Crystal; Symmetry; System; Theory; Modulus of rigidity [GPa]; Modulus of elasticity [GPa]; experiment
MgNi3In2; No. 164; -; DFT-r2SCAN; 46; 123; -
Na3Ba4SiO; No. 140; -; r2SCAN+rVV10; 7; 18; -
Nb2Mn2FeAl; No. 63; -; DFT-r2SCAN; 94; 234; -
RaMn4FeGe2Sb; No. 123; -; DFT-r2SCAN; 36; 91; -
LiWMoAl2B2; Cmcm; -; DFT-r2SCAN; 118; 283; -
Ba2Ca2Cu3O8; I4/mmm; -; DFT-r2SCAN; 58; 148; -
Tl3In5S8; No. 9; -; DFT-r2SCAN; 9; 23; -
Ag3Ge2Si3P6; No. 217; -; DFT-r2SCAN; 44; 112; -
Sc2Zr3GeS10; C2/m; -; DFT-r2SCAN; 29; 70; -
cinnabar (HgS); P3121; -; r2SCAN+rVV10; 15; 37; -
MgAlTe2I; I-42d; -; r2SCAN+rVV10; 13; 34; -
ZrAu2; No. 139; spin polarization neglected; DFT-r2SCAN; 39.1; 109; -
ScSb5O14; No. 2; -; DFT-r2SCAN; 93; 234; -
NaB13C2; No. 74; -; DFT-r2SCAN; 126; 315; -
Zr4BN; No. 12; -; DFT-r2SCAN; 74; 189; -
BeAl2O4; Pnma; -; r2SCAN+rVV10; 165; 403; shear modulus 160 GPa (single crystal, aggregate average of measured single-crystal elastic constants), Young's modulus 446 GPa
KNaLa2TiVO8; No. 99; -; DFT-r2SCAN; 46; 118; -
Sr3Ca3CuNi4O15; No. 5; -; DFT-r2SCAN; 50; 131; -
(NH4)3CsSn4Cl12; P1; -; r2SCAN+rVV10; 4; 10; -
NaNd3Al2O8; Amm2; -; DFT-r2SCAN; 98; 246; -
RbSn30MoSe32; No. 1; -; r2SCAN+rVV10; 17; 43; -
Lu15TaW7TcO48; No. 1; -; DFT-r2SCAN; 85; 219; -
disodium disilicate (Na2Si2O5); No. 13; -; r2SCAN+rVV10; 24; 63; Na2Si2O5 (amorphous): shear modulus 22.9 GPa, Young's modulus 60.3 GPa
Ge3SiO8; C2/m; -; DFT-r2SCAN; 165; 410; -
Zn4Ti3Ge3O16; P1; -; DFT-r2SCAN; 76.7; 200; -
Ni5BeB2; No. 140; -; DFT-r2SCAN; 82; 221; -
MgNiIr5CdB2; P2/m; -; DFT-r2SCAN; 108; 283; -
Sc3Cu5; No. 123; -; DFT-r2SCAN; 42; 110; -
CoIr3Ga2Al2; No. 224; -; DFT-r2SCAN; 97; 255; -
Ru4Si3; Pnma; -; DFT-r2SCAN; 116; 302; -
AgCu2TaTe2S2; No. 35; -; DFT-r2SCAN; 19; 47; -
HfV4O6; No. 62; -; r2SCAN+U; 98; 247; -